Within PET-OMAD-S (machine-learned potential), B2 nickel monoaluminide in Pm-3m, no. 221 (shear strain of +6.75% between the [001] and [110] directions) is found to have a lowest zone-center optical phonon frequency (negative if imaginary) of 253.7 cm⁻¹.
CuAlO2 (copper aluminum oxide) in I-42d, no. 122 was studied in MACE-MPA-0 (machine-learned potential), where its mean atomic volume equals 11.3 Å3/atom. In experiments on CuAlO2 (R-3m), the volume is 10.04 Å³/atom (diffraction).
Rh2MgBaN2 in P4/mmm, no. 123 was studied in HSE12s, where its bulk elastic modulus equals 100 GPa.
Within r²SCAN, KAgCu2Br4 in I222 is found to have a m_e* of 0.46 m0.
Zn2AgMg in P4/mmm, no. 123 (in the unit cell of MgPdZn2) was studied in LDA, where its density of states N(E) averaged over approximately E_F ± 0.2 eV equals 0.289 states/eV per atom and its Fermi-surface average of v_F equals 11.56 10⁵ m/s.
Within r²SCAN, Ag3Pt in C2/m, no. 12 is found to have a lowest zone-center optical phonon frequency (negative if imaginary) of 75.15 cm⁻¹.
Ba2Sb2O7 in Imma, no. 74 was studied in SevenNet-l3i5 (machine-learned potential), where its formation energy equals -2.03 eV per atom.
Within r²SCAN, ordered In0.25Ga0.5Al0.25Sb0.5As0.5 in Cm, no. 8 (-3% strain along the [001] axis, no transverse cell relaxation) is found to have a calculated energy gap of 0.56 eV.
Within HSEsol, AlZn2SrSi in Imm2, no. 44 (remark: without LO-TO splitting) is found to have a top zone-centre optical mode of 352 cm⁻¹.
Within vdW-DF-cx, ZrYGe in P4/nmm, no. 129 is found to have a calculated energy gap of 0.00 eV.
Within LDA, AgCo2Ti2 in Immm, no. 71 is found to have a density of states N(E) averaged over approximately E_F ± 0.2 eV of 1.178 states/eV per atom and a largest atomic spin magnetic moment of 0.000 Bohr magnetons.
Within HSE, InCuPt2 in P4/mmm, no. 123 is found to have a mean atomic volume of 15.5 Å3/atom.
RhCd2 in P4/mmm was studied in GGA-PBEsol, where its bulk elastic modulus equals 103 GPa.
Within HSE, PbZnBa2 in Fm-3m, no. 225 is found to have a formation energy of -0.49 eV per atom.
Within GGA-PBEsol, wurtzite beryllium selenide in P63mc, no. 186 ((11-20) plane strained biaxially by +1.5%) is found to have a calculated energy gap of 3.03 eV. When unstrained BeSe (F-43m) is measured, the band gap is 4.2 eV.
Within r²SCAN, Na2H2ClF3 in Pm, no. 6 is found to have a mean atomic volume of 14.1 Å3/atom.
ordered In0.25Ga0.75P in P-43m, no. 215 (in the unit cell of InGa3As4) was studied in r²SCAN, where its average nearest-neighbor distance equals 2.488 Å and its mean distance between the phosphorus site and the 4 closest atoms equals 2.504 Å.
tetragonal lanthanum fluoride selenide was studied in LDA, where its Θ_D (elastic) equals 322.8 K.
Within GGA-PBEsol, ZnLa3N3 in P4/mmm, no. 123 is found to have an elastic stiffness constant C33 of 204.9 GPa, an elastic stiffness constant C44 of 58.38 GPa, a Poisson's ratio ν_H in the Hill approximation of 0.268, a polycrystalline P-wave velocity of 5.334 km/s, a transverse sound velocity v_t of the polycrystalline aggregate of 3.001 km/s and a Θ_D (elastic) of 382.1 K.
InNbMg2 in P4/mmm, no. 123 was studied in GGA-PBEsol (remark: without LO-TO splitting), where its top zone-centre optical mode equals 301 cm⁻¹.
Within DD-r2SCANH, RbKPdBr2Cl2 in P2/m is found to have a calculated energy gap of 4.75 eV.
CuRh2Y2 in Immm, no. 71 was studied in r²SCAN, where its density of states N(E) averaged over approximately E_F ± 0.2 eV equals 0.509 states/eV per atom, its G_H equals 34.48 GPa, its Young's modulus E in the Hill approximation equals 94.16 GPa, its Poisson's ratio ν_H in the Hill approximation equals 0.365, its polycrystalline P-wave velocity equals 4.591 km/s and its transverse sound velocity v_t of the polycrystalline aggregate equals 2.115 km/s.
Within r2SCAN+D3(BJ), In2Si4O11 in P-1, no. 2 is found to have a mean atomic volume of 14.6 Å3/atom.
tetragonal yttrium oxyfluoride (shear strain of +1.5% between the [110] and [001] directions) was studied in r²SCAN, where its average nearest-neighbor distance equals 2.310 Å, its shortest O–neighbor distance in the first coordination shell equals 2.234 Å and its longest center-to-vertex distance in the O coordination polyhedron equals 2.238 Å.